First-principles data

| Formula | Symmetry | Case | lab value | Functional | Remark | Result |
|---|---|---|---|---|---|---|
| wurtzite GaAs | - | shear strain of +4.5% between the [0001] and [11-20] directions | - | LDA | - | lowest zone-center optical phonon frequency (negative if imaginary) 53.69 1/cm |
| Sn3SSe5 | R3 | shear strain of +2.4% between the [1-100] and [11-20] directions | - | MACE-MPA-0+D3(BJ) (machine-learned potential) | - | energy relative to the unstrained structure 1.464 meV atom⁻¹; shear stress 0.780 GPa |
| PbCaSr2S4 | P2/m | - | - | rev-vdW-DF2 | - | direction-averaged hole mass m_h (harmonic mean) 0.626 m₀ |
| ZrTi2C3 | Immm | - | - | r²SCAN | - | DOS within ~0.2 eV of E_F 0.134 states/eV per atom; direction-averaged Drude plasma frequency 3.479 eV; mean ρ_0 × λ over crystal directions 26.53 10⁻¹⁶ Ω m² |
| Cd2HgSSe2 | Cm | - | - | HSE03 | - | calculated electronic band gap 0.63 eV |
| NiSe | Fm-3m | - | NiSe (phase not stated): formation enthalpy = -74.893 kJ/mol | RPA@r2SCAN | doubtful: it includes the strain energy of another functional's geometry | E_f -0.21 eV per atom |
| GaCd2AgO4 | Pmn21 | - | - | HSE06 | - | electron effective mass m* 0.22 m₀ |
| PdRuHf2 | Fm-3m | - | - | PBEsol | without LO-TO splitting | ω_max(Γ) 159 1/cm |
| Al4Ru2Ti3Sc3 | I4/mmm | shear strain of +2.25% between the [100] and [001] directions | - | PET-MAD-S 1.6 (machine-learned potential) | - | energy relative to the unstrained structure 2.114 meV atom⁻¹; shear stress 1.826 GPa |
| AgCuSc2Se4 | Cm | at 6 GPa | - | PBEsol | - | volume per atom 19.5 Å³/atom |
| NiV | P4/mmm | - | - | WC | - | DOS within ~0.2 eV of E_F 0.943 states/eV per atom; ⟨v_F⟩ 3.535 10⁵ m/s |
| AlRhMoNb | P4mm | - | - | PET-MAD-S 1.6 (machine-learned potential) | - | lowest zone-center optical phonon frequency (negative if imaginary) 126.2 1/cm |
| GaZn3Mn4Ge4 | Amm2 | - | - | HSE06 | - | DOS within ~0.4 eV of E_F 0.229 states/eV per atom; spin polarization ratio near the Fermi energy 19.82 %; maximum local spin moment 4.153 Bohr magnetons |
| H6O2ICl | R3m | - | - | AFQMC | - | cohesive energy 3.050 eV per atom |
| AgBiSCl2 | Cmcm | - | - | HSE06 | - | calculated minimum vertical band gap 1.993 eV |
| Zn4YAl | P6/mmm | - | - | HSE06 | without LO-TO splitting | ω_max(Γ) 216 1/cm |
| ordered In0.5Ga0.5SeI | Cm | (010) plane strained biaxially by +0.75% | - | HISS | - | calculated electronic band gap 2.44 eV |
| rutile-type CaBr2 | - | - | CaBr2 (Pnnm): volume = 32.74 Å³/atom (diffraction) | HSE06 | - | volume per atom 34.2 Å³/atom |
| PdSrH4 | Immm | - | - | HSE06 | - | E_f -0.47 eV per atom |
| SnC2N4 | Pn-3m | - | - | HSE06 | without LO-TO splitting | ω_max(Γ) 2431 1/cm |
| ZnAgLiGeTe4 | I-4 | - | - | r²SCAN | - | volume per atom 30.0 Å³/atom |
| Ga3AsSb2 | P3m1 | at 2 GPa | - | LDA | - | DOS within ~0.2 eV of E_F 0.032 states/eV per atom |
| Al4In3Sb7 | R3m | - | - | PET-OMat-S (machine-learned potential) | - | E_f -0.11 eV per atom |
| fcc Cu | - | - | volume = 11.60 Å³/atom (diffraction) | PET-OMAD-S (machine-learned potential) | - | volume per atom 11.3 Å³/atom |